DFT results

Calculations on inverse perovskite Er$_{3}$InN with r2SCAN yield a G-modulus of 76 GPa and an elastic modulus of 181 GPa.

With derived from HSE06, and from the study of self-trapping (r²SCAN, with the carrier's self-interaction removed), with any spin-orbit correction, we obtain for Li4As2O7 (P-1) a calculated band gap (including any spin-orbit correction) minus the self-trapped hole level depth of 3.30 eV.

Calculations on monoclinic Ca$_{8}$HfTi$_{15}$O$_{40}$ (Cm) with r²SCANh yield an atomic volume of 12.8 Å^3/atom.

With r2SCAN, we obtain for Heusler Fe$_{2}$MnGe a bulk modulus of 134 GPa.

With HSEsol, we obtain for CsK15Bi8Cl40 (P1) a calculated band-gap energy (incl. SOC) of 3.59 eV, a mass per unit volume of 3.62 g cm⁻³ and an energy relative to competing phases of 3 meV/atom.

With r2SCAN, we obtain for monoclinic Mg$_{3}$Au$_{6}$Zn (P2$_{1}$/m) a mass per unit volume of 12.81 g cm⁻³, an energy relative to competing phases of 9 meV/atom, a cohesion energy of 3.16 eV per atom and an electronic density of states at the Fermi level N(E$_{F}$) of 0.26 per eV per atom.

Calculations on interstitial O in monoclinic ZrSi$_{2}$O$_{6}$ (C2/c) with r²SCAN, against HSE06's band edges yield an E$_{C}$ − E$_{D}$ of 5.26 eV, an acceptor transition level relative to the valence band maximum of 3.25 eV and a trap depth of the deepest defect level, relative to the nearest band edge of 3.25 eV.

Calculations on rhombohedral Ba$_{2}$MgB$_{6}$O$_{12}$ (R-3) with r2SCAN yield an atomic volume of 11.4 Å^3/atom. Experiment gives it a volume of 11.57 Å³/atom (293 K, diffraction).

With r²SCAN+rVV10, we obtain for BN (Fmm2) a net spin moment of 0.00 μ_B/atom.

With r2SCAN, we obtain for cubic rhenium trioxide (Pm-3m) (no spin) an atomic volume of 13.1 Å^3/atom. In the lab, ReO3 (Pm-3m) shows a volume of 13.02 Å³/atom (diffraction).

Calculations on the (001) facet of orthorhombic Ba$_{2}$TiS$_{4}$ (Pnma) with band alignment in G0W0 (on r²SCAN's bands) yield an ionisation potential of the most stable crystal face from one-shot GW of 5.69 eV and an electron affinity χ at the G_0W_0 level of 2.14 eV.

With r2SCAN, we obtain for cubic HfZrZn$_{2}$ (Fm-3m) a formation enthalpy of -0.28 eV per atom.

With HSE06, we obtain for CaNb3O6 (Immm) (remark: the magnetic order is undecided) a net spin moment of 0.00 μ_B/atom.

With r2SCAN, we obtain for the (111) surface of Pd5GaAs (P4/mmm) a work function Φ of 4.76 eV.

With r2SCAN, we obtain for orthorhombic RuIr$_{5}$ (Cmmm) a G-modulus of 245 GPa and an elastic modulus of 604 GPa.

Calculations on triclinic Cu$_{20}$O$_{8}$(AsO$_{4}$)$_{7}$(SO$_{4}$) (P1) with r²SCAN+U yield a G-modulus of 42 GPa and an elastic modulus of 108 GPa.

Calculations on the (211) surface of AgHg2BS4 (I-4) with r²SCAN+rVV10 yield a surface formation energy of 0.44 J m⁻².

Calculations on N in an interstitial position in monoclinic Gd$_{2}$W$_{4}$O$_{15}$ (P2$_{1}$/c) with r2SCAN (remark: with one O atom pushed out of its site) yield a binding energy of a single interstitial N atom of -3.57 eV and a volume occupied by a single inserted N atom of 7.6 Å^3.

With r2SCAN, we obtain for hexagonal Zr$_{5}$SiSb$_{3}$ (P6$_{3}$/mcm) a surface energy for the energetically favored orientation and termination of 0.65 J m⁻² and a work function of the most stable termination of the lowest-energy surface of 4.22 eV.

With r2SCAN, we obtain for the (201) facet of monoclinic Sr$_{8}$Fe$_{3}$N$_{8}$ (C2/m) a surface formation energy of 0.75 J m⁻².

Calculations on cubic La$_{31}$Cr (Pm-3m) with r2SCAN yield a G-modulus of 15 GPa and an elastic modulus of 35 GPa.

Calculations on tetragonal HZO (P-4m2) with evGW0 yield a calculated bandgap of 6.64 eV.

With r2SCAN, we obtain for monoclinic Cu$_{8}$Sn$_{3}$WSe$_{4}$S$_{8}$ (Cm) a net spin moment of 0.00 μ_B/atom.

With r2SCAN, we obtain for monoclinic NaNi$_{2}$O$_{4}$ (P2/m) a G-modulus of 55 GPa and an elastic modulus of 140 GPa.

With r2SCAN, we obtain for La2Pd2Pb (P4/mbm) a bulk modulus of 76 GPa.

Calculations on MgGa2GeN4 (I-42m) with r2SCAN yield a mass per unit volume of 5.27 g cm⁻³, an energy relative to competing phases of 24 meV/atom and a cohesion energy of 4.47 eV per atom.

Calculations on tetragonal TiTa$_{8}$ (I4/mmm) with PBEsol yield an atomic volume of 17.5 Å^3/atom.

With r²SCAN+rVV10, we obtain for trigonal Ir$_{2}$Pt (P-3m1) a mass per unit volume of 22.23 g cm⁻³, an energy relative to competing phases of 47 meV/atom, a cohesion energy of 7.06 eV per atom and an electronic density of states at the Fermi level N(E$_{F}$) of 1.09 per eV per atom.

With r2SCAN, we obtain for the (110) facet of tetragonal TiPd$_{2}$ (I4/mmm) a surface formation energy of 1.64 J m⁻².

With the study of a defect (r²SCAN, against HSE06's band edges), we obtain for interstitial Cl in scheelite-type BaMoO4 (I41/a) an E$_{form}$ (mid-gap Fermi level, growth conditions favoring the defect) of 2.29 eV and a formation energy of the interstitial with the Fermi level at midgap, referenced to the pure element of 1.09 eV.

Calculations on the (113) facet of tetragonal YCuSb$_{2}$ (P4/nmm) with r2SCAN yield a surface formation energy of 0.80 J m⁻².

With r2SCAN, we obtain for Ac (P63/mmc) (no spin) a formation enthalpy of 0.00 eV per atom.